First-principles data

Q: What does r²SCAN give for hexagonal Cs₂GeO₃ (P6₃)?
A: The heat of formation is -1.87 eV atom⁻¹.

Task: estimate the r2SCAN+rVV10 result for rhombohedral Rb₄ZnP₂ (R3̄m).
Answer: atomic volume 37.5 Å3/atom

Task: estimate the r²SCAN result for a (102)-oriented tetragonal SrMg₂Pd₂ surface (I4/mmm).
Answer: specific surface energy 0.93 J/m2

Q: What does r2SCAN+rVV10 give for CsZnBiAs (I4/mmm)?
A: The atomic volume is 32.5 Å3/atom.

Task: estimate the r²SCAN result for a (100)-oriented cubic Sn₄GeSi₃ surface (P4̄3m).
Answer: specific surface energy 0.91 J/m2

Task: estimate the r2SCAN+rVV10 result for hexagonal HfRhBi (P6₃mc).
Answer: heat of formation -0.39 eV atom⁻¹

Q: What does r²SCAN give for rhombohedral MgGa₃ZrN₅ (R3m)?
A: The high-frequency dielectric constant ε_∞ (r2SCAN) is 6.16.

Task: estimate the r²SCAN result for orthorhombic Ca₃LaGe₄ (Imm2).
Answer: net spin moment 0.00 μB per atom

Task: estimate the harmonic phonons (r2SCAN+U, with PBEsol+U's Born charges) result for tetragonal Ac₂MnO₄ (P4₂/ncm) (element: O).
Answer: 1D u_rms(O) at 0 K (r2SCAN+U) 0.0655 Å and 1D u_rms(O) at 298 K (r2SCAN+U) 0.109 Å

Q: What does r²SCAN give for tetragonal Ir₂Ga₃ (P4̄c2)?
A: The spin polarization P of the electric current (P < 0 for minority spin) is 0.00 %, the minimum plasma frequency over all directions is 2.83 eV, the maximum plasma frequency over all directions is 3.41 eV, the ρλ product is 20.1 10⁻¹⁶ Ω m², the best-axis ρλ product is 16.3 10⁻¹⁶ Ω m² and the resistivity × electron MFP, worst axis is 22.7 10⁻¹⁶ Ω m².

Q: What does HSE06 give for cubic VMnFeSi (F4̄3m)?
A: The calculated band gap is 0.80 eV.

Q: What does r2SCAN+rVV10 give for tetragonal ZnIn₂SnP₄ (I4̄2m)?
A: The heat of formation is -0.30 eV atom⁻¹.

Task: estimate the r2SCAN+rVV10 result for K4Pr2Se3S4 (P2) (remark: 4f moments left out).
Answer: net spin moment 0.00 μB per atom

Task: estimate the r2SCAN+rVV10 result for orthorhombic AgInS₂ (temperature: 300).
Answer: r2SCAN BTE lattice thermal conductivity along c at room temperature 0.80 W m-1 K-1

Task: estimate the HSE06 result for rhombohedral AgCr(SeO₃)₂ (R3̄).
Answer: calculated band gap 3.52 eV

Task: estimate the r²SCAN result for tetragonal LiSc₂MgZn₂Ga₄Al₁₄ (P4mm).
Answer: bulk elastic modulus 82 GPa

Task: estimate the DD-r2SCANH with spin-orbit coupling result for orthorhombic Y₂W₃O₁₂.
Answer: lowest direct band-to-band transition energy minus band gap in DD-r2SCANH 0.06 eV

Task: estimate the r2SCAN+U result for monoclinic CuGaTiO₄ (C2/m) (ISPIN = 1).
Answer: atomic volume 11.1 Å3/atom

Task: estimate the r²SCAN result for the (210) surface of CsCl-type LiAg (Pm-3m).
Answer: E_vac − E_F 3.35 eV

Task: estimate the r2SCAN+rVV10 result for MgAl2SiAs4 (I-4) (temperature: 300).
Answer: maximum directional lattice thermal conductivity at room temperature from the Boltzmann transport equation with r2SCAN 35.60 W m-1 K-1, average lattice thermal conductivity κ_L at room temperature without isotope scattering (Boltzmann transport equation, r2SCAN) 34.25 W m-1 K-1, four-phonon scattering rate of heat-carrying phonons normalized to their total rate at room temperature (Boltzmann equation, r2SCAN functional) 11.7 %, thermal-conductivity-weighted median phonon mean free path at room temperature from r2SCAN BTE calculations 312.3 nm, lattice contribution to the thermal conductivity along a at room temperature (Boltzmann transport, r2SCAN functional) 35.60 W m-1 K-1 and κ_lat,b (300 K, BTE, r2SCAN) 35.60 W m-1 K-1

Task: estimate the Boltzmann equation in PET-OMat, on a structure that the potential relaxed and DFT didn't result for rhombohedral Zn₂AlHf₂N₅ (R3m) (temperature: 300, grain: 20).
Answer: wave-like tunneling fraction of κ_L at room temperature from the Boltzmann transport equation with a machine learning potential 2.42 %, τ_4ph⁻¹/τ_tot⁻¹ for heat-carrying phonons at room temperature (machine-learned potential, Boltzmann equation) 10.2 %, phonon mean free path at 50% cumulative lattice thermal conductivity at room temperature (BTE, machine-learning potential) 23.1 nm, a-axis lattice thermal conductivity at room temperature (BTE, machine-learned potential) 14.09 W m-1 K-1, MLIP-BTE κ_l ∥ b at room temperature 14.09 W m-1 K-1 and κ_ph ∥ c (300 K, BTE, ML potential) 5.02 W m-1 K-1

Q: What does Boltzmann equation in r2SCAN give for tetragonal Mg₂SeS (P4̄m2) (temperature: 300)?
A: The isotropic average of the lattice thermal conductivity tensor at room temperature (Boltzmann transport, r2SCAN meta-GGA) is 20.85 W m-1 K-1, the r2SCAN phonon thermal conductivity κ_ph in the direction of poorest heat conduction at room temperature is 17.8 W m-1 K-1, the highest-to-lowest directional ratio of lattice thermal conductivity κ_l at room temperature obtained by solving the BTE with r2SCAN force constants is 1.26, the mean relative phonon linewidth at room temperature (BTE, r2SCAN) is 0.70 % and the r2SCAN BTE coherent share of κ_lat at room temperature is 0.33 %.

Task: estimate the r2SCAN+U result for monoclinic KTl₃Cu₄O₄ (C2).
Answer: net spin moment 0.00 μB per atom

Q: What does perturbation theory (r2SCAN) give for trigonal Mg₅ZnSb₂As₂ (P3m1) (temperature: 300, bands: hse06, carriers: electrons, doping: 19)?
A: The high-frequency dielectric constant ε_∞ used in the AMSET calculation is 11.5.

Task: estimate the r²SCAN result for hexagonal V₂MoC₃ (P6₃/mmc).
Answer: density ρ 6.82 g/cm3, ΔE vs. competing phases 40 meV atom⁻¹, cohesive energy 6.72 eV atom⁻¹ and electronic DOS g(E_F) 0.27 per eV per atom

Q: What does r2SCAN+rVV10 give for β-GeS₂?
A: The lattice contribution to the thermal conductivity along a at room temperature (Boltzmann transport, r2SCAN functional) is 1.57 W m-1 K-1, the κ_lat,b (300 K, BTE, r2SCAN) is 1.56 W m-1 K-1, the r2SCAN BTE lattice thermal conductivity along c at room temperature is 0.47 W m-1 K-1, the thermal-conductivity-weighted median phonon mean free path at room temperature from r2SCAN BTE calculations is 14.9 nm, the average lattice thermal conductivity κ_L at room temperature without isotope scattering (Boltzmann transport equation, r2SCAN) is 1.24 W m-1 K-1 and the four-phonon scattering rate of heat-carrying phonons normalized to their total rate at room temperature (Boltzmann equation, r2SCAN functional) is 22.0 %.

Q: What does r2SCAN+rVV10 give for SbPO4 (P21/m)?
A: The bulk elastic modulus is 46 GPa.
In experiments on SbPO4 (P21/m), the bulk modulus is 36 GPa (monoclinic layered, 300 K, high-pressure powder XRD).

Q: What does r2SCAN, of the electrons alone, at long wavelengths give for Sc2Si4O11 (C2221)?
A: The double refraction is 0.056 and the index of refraction (n) is 1.756.

Task: estimate the perturbation theory (r2SCAN) result for rhombohedral Bi₂TeS₂ (R3m) (temperature: 900, bands: hse06, carriers: holes, doping: 19).
Answer: high-frequency dielectric constant ε_∞ used in the AMSET calculation 15.0

Task: estimate the r²SCAN result for the (110) surface of BaCdTi2O6 (Fm-3m) (remark: perhaps lowered by a distortion).
Answer: specific surface energy 0.70 J/m2

Q: What does r²SCAN give for Pt6HfO8 (Fm-3m)?
A: The calculated band gap is 1.71 eV.

Q: What does r²SCAN give for Ba2BiAlTe3Se2 (Cmc21)?
A: The net spin moment is 0.00 μB per atom.